At the DFT-PBEsol level, neutral antisite Pt on the Ni sublattice (site 2 of 3) in Ni3PtSi4 in Pm (calculated in a cell of 32 atoms) shows a density of states N(E) averaged over approximately EF ± 0.4 eV of 0.273 states/eV per atom.

At the PBE+D3(BJ) level, I replacing Te in ZrTe2 (zirconium ditelluride) in P-3m1 (12.5% I doping, +1% biaxial strain in the (0001) plane) shows a density of states N(E) averaged over approximately EF ± 0.4 eV of 0.400 states/eV per atom.

According to PBE+D3(BJ), the (1 1 0) facet of antifluorite magnesium stannide in Fm-3m (thickness t = 9.5 Å) has an E_vac − E_VBM of 3.6 eV.

At the DFT (r2SCAN) level, a freestanding sheet of TaSTe in R3m (2-layer stack) (remark: doubtful) shows a work function φ of 4.2 eV.

According to PBE+rVV10L, a (100) film of TaAsP (about 12 Å thick (on the ordered crystal's own axes), with Bi for the outermost As) (remark: doubtful: the average over energy may be far from the value at the Fermi level itself, and can even change the other way) has a density of states N(E) averaged over approximately EF ± 0.2 eV of 0.321 states/eV per atom.

At the DFT-PBE level, a neutral Si-on-Ge antisite (3-fold site) in SnSi5C4Ge2 in P3m1 (36-atom cell) shows an average outward movement of the atoms coordinating the defect site of -0.038 Å and a maximum host-atom displacement of 0.050 Å.

According to GFN1-xTB (tight binding), Si3C in P-1 has a density of states N(E) averaged over approximately EF ± 0.4 eV of 0.133 states/eV per atom.

According to r²SCAN+D3(BJ)-ATM, a neutral Zr vacancy in Sr2ZrTiO6 in I4/m (40-atom cell, from the pure elements) (remark: doubtful: it includes the strain energy of another functional's geometry) has an E_form of 16.8 eV.

At the r²SCAN+rVV10 level, InGaSe2 in R3m (remark: doubtful: it includes the strain energy of another functional's geometry) shows an enthalpy of formation of -0.6 eV atom⁻¹.

At the SevenNet-0 (machine-learned potential) level, a freestanding sheet of CdSn3O4 in Amm2 (1 ML) (remark: doubtful: it includes the strain energy of another functional's geometry) shows an enthalpy of formation of -1.2 eV atom⁻¹.

Experiment gives undoped ZnS (cubic, F-43m) a band gap of 3.68 eV (298 K). At the HSE06@PBE level, a neutral S vacancy defect (site 5 of 5) in ZnS (zinc sulfide) in Cm (calculated in a cell of 30 atoms) shows a calculated max. energy gap near EF of 2.927 eV and a calculated energy of the lowest unoccupied state relative to the highest occupied state of 2.927 eV.

At the DFT (r2SCAN) level, AuSb2 in Pa-3 shows a density of states N(E) averaged over approximately EF ± 0.4 eV of 0.382 states/eV per atom.

At the DFT-PBE level, the (0001) facet of InGaO3 in R-3 (thickness t = 9.5 Å) shows a mean distance to the closest neighbouring atom of 2.010 Å, a distance between the top and bottom atomic planes of the slab of 7.351 Å and a shortest interatomic distance of 1.931 Å.

According to hybrid DFT (HSE06), a freestanding sheet of BiSbTe3 in P2/m (1 ML) has a calculated direct gap Eg,dir of 1.361 eV.

At the DFT-PBE level, the (0 1 0) facet of Pb6SSe5 in C2/m (thickness t = 19.7 Å) shows a γ_surf of 0.3 J/m^2.

At the PBE+D3(BJ) level, the (10-10) surface of Si2CGe in P63mc (14.7 Å film) shows a calculated bandgap energy of 0.0 eV.

According to SevenNet-0+D3(BJ) (machine-learned potential), In2SeS in P-3m1 has a V/N of 28 A^3/atom.

At the DFT-PBEsol level, a neutral Hf vacancy defect (site 3 of 3) in HfZrN2 in Pm (24-site supercell, all Δμ = 0 relative to the elemental phases) shows an E_form of 3.0 eV.

According to DFT-PBEsol, a neutral Nb vacancy (site 2 of 3) in TaNbP2 in Cm (36-atom cell, from the pure elements) has an E_form of 4.7 eV.

At the DFT (r2SCAN) level, Ag5CuSn2 in Pm (+0.8% biaxial strain in the (001) plane, indexed on the ordered cell) shows a density of states N(E) averaged over approximately EF ± 0.4 eV of 0.255 states/eV per atom.

According to DFT-PBE, the (0 1 0) facet of NbW in Cmme (thickness t = 4.5 Å) has a work function φ of 4.7 eV.

According to DFT-PBE, the (010) surface of BiSbSe3 in Cc (11.2 Å film) (remark: doubtful: it includes the strain energy of another functional's geometry) has a γ_surf of 0.2 J/m^2.

At the r²SCAN+D3(BJ) level, MoSeTe in Pm shows an enthalpy of formation of -0.5 eV atom⁻¹.

Experiment gives MnBi (P63/mmc) a volume of 24.50 Å³/atom (diffraction). At the PET-OMat-S (machine-learned potential) level, MnBi in P63/mmc shows a V/N of 23 A^3/atom.